Calculations on monoclinic Ag2HgGeS4 in No. 7 with r2SCANh yield an average volume per atom of 23.1 A^3/atom.

With r2SCAN+rVV10, we obtain for stannite-type Cu2HgSnTe4 an elongation of the equilibrium crystal habit of 1, a flatness of the equilibrium crystal habit of 1.09, a proportion of the equilibrium particle surface occupied by the dominant facet type of 31 %, a weighted surface energy of the Wulff shape of 0.46 J/m², a ΔE_f (5 nm particle) of -0.058 eV per atom and a Wadell sphericity of the Wulff polyhedron of 0.96.

Calculations on a (11-22) slab of hexagonal La5Sn3Se in No. 193 with LDA yield a vacuum work function of 3.24 eV.

With r2SCAN, we obtain for tetragonal Mn5CuSb3 in No. 129 a ΔE_f of -0.13 eV per atom.

With r2SCAN, we obtain for tetragonal Mg5Zn3O8 in No. 123 a theoretical density of 4.89 g/cm3, an energy relative to the most stable decomposition products of 35 meV per atom and a crystal binding energy relative to isolated atoms of 4.67 eV per atom.

Calculations on a (110) slab of C-type Lu2Si2O7 with r2SCAN+rVV10 yield an ionization potential of 6.82 eV.

Calculations on hexagonal Sr3Ca2As3 in No. 193 with r2SCANh yield a calculated band-gap energy of 0.28 eV.

With HSE06, we obtain for tetragonal SrLaAlTiO6 in No. 99 a magnetic moment per atom of 0.00 μB per atom.

Calculations on tetragonal KCa4Y3ZrSb3Se4Cl in No. 129 with LDA yield a theoretical density of 4.85 g/cm3, an energy relative to the most stable decomposition products of 38 meV per atom and a DOS at the Fermi level of 0.24 per eV per atom.

Calculations on the neutral v_Te defect in rhombohedral Sc2SiTe in No. 166 (Te-rich) with r2SCAN yield a defect formation enthalpy ΔH_f of 3.50 eV.

Calculations on triclinic Ba7SrBi4Rh3IrO20 in No. 1 with HSE06 yield a calculated minimum direct energy gap of 1.23 eV and a calculated electronic band gap E_g with SOC included of 0.81 eV.

With r2SCAN+U, we obtain for Zn4Fe2O7 in C2/m a ΔE_f of -1.54 eV per atom.

Calculations on RbSr2NF2 in P-3m1 with r2SCAN+rVV10 yield a theoretical density of 4.45 g/cm3, an energy relative to the most stable decomposition products of 22 meV per atom and a crystal binding energy relative to isolated atoms of 4.27 eV per atom.

With r2SCAN+rVV10, we obtain for monoclinic PaTe3 in No. 11 (remark: the magnetic order is undecided) a magnetic moment per atom of 0.00 μB per atom.

With r2SCAN, we obtain for Ac2HfS5 in Pnma an average volume per atom of 23.5 A^3/atom.

With r2SCAN+rVV10, we obtain for the (001) surface of Mo4N3 in Imm2 a γ_surf of 2.89 J/m².

Calculations on the (310) surface of Sr3PbSe4 in Pm-3m with r2SCAN+rVV10 yield a γ_surf of 0.63 J/m².

With r2SCAN, we obtain for tetragonal HfGa2Al in No. 123 a theoretical density of 8.57 g/cm3, a crystal binding energy relative to isolated atoms of 4.29 eV per atom and a DOS at the Fermi level of 0.379 per eV per atom.

With HSE06, we obtain for trigonal AgZn2ScO4 in No. 164 a calculated minimum direct energy gap of 3.17 eV, a calculated electronic band gap E_g with SOC included of 2.77 eV, a theoretical density of 5.59 g/cm3 and an energy relative to the most stable decomposition products of 5 meV per atom.

Calculations on tetragonal Ho3PON4 in No. 140 with r2SCAN yield a ΔE_f of -2.10 eV per atom.

Calculations on cubic CsMoS2 in No. 215 with HSE06 yield a calculated minimum direct energy gap of 1.48 eV and a calculated electronic band gap E_g with SOC included of 1.41 eV.

Calculations on triclinic MnGa3Al4O12 in No. 2 with r2SCAN+U yield a maximum magnetic moment on an individual atom of 3.34 μ_B, a magnetic polarization J of 0.00 T and an energy of the lowest non-ferromagnetic order relative to the ferromagnetic state of -1 meV per magnetic atom.

Calculations on a (010) slab of orthorhombic InV2O5 in No. 63 with r2SCAN yield a γ_surf of 1.13 J/m².

With r2SCAN+rVV10, we obtain for hexagonal LiIr in No. 194 an average volume per atom of 13.1 A^3/atom. Experimentally, LiIr (P-6m2) has a volume of 13.36 Å³/atom (diffraction).

With G₀W₀@r2SCAN, we obtain for SiC3 in I-42d a bandgap calculated with G0W0 of 2.67 eV.

Calculations on Ag11AlTcO4(PO4)3 in P1 with HSE06 yield a calculated band-gap energy of 1.69 eV.

With r2SCAN, we obtain for monoclinic Al3RuO6 in No. 5 a ΔE_f of -2.68 eV per atom.

With r2SCAN+rVV10, we obtain for MgBe4Se2S3 in Imm2 a rigidity modulus of 48 GPa and a Young modulus of 121 GPa.

With r2SCAN, we obtain for monoclinic KCu3S2 in No. 12 a theoretical density of 4.58 g/cm3, an energy relative to the most stable decomposition products of 23 meV per atom and a crystal binding energy relative to isolated atoms of 3.65 eV per atom. When KCu3S2 (C2/m) is measured, the density is 4.46 g/cm³ (CsAg3S2 type, X-ray density, X-ray diffraction).

Calculations on HfB2O5 in Pbcn with r2SCAN yield a magnetic moment per atom of 0.00 μB per atom.

With r2SCANh, we obtain for triclinic Al7TiV7BO28 in No. 1 a theoretical density of 3.60 g/cm3 and an energy relative to the most stable decomposition products of 94 meV per atom.

With a calculation of effective masses (r2SCAN on HSE06's structure, without spin-orbit coupling), we obtain for orthorhombic BeSiN2 in No. 33 an energy separation between the highest and second-highest valence bands at the VBM k-point of 0.03 eV.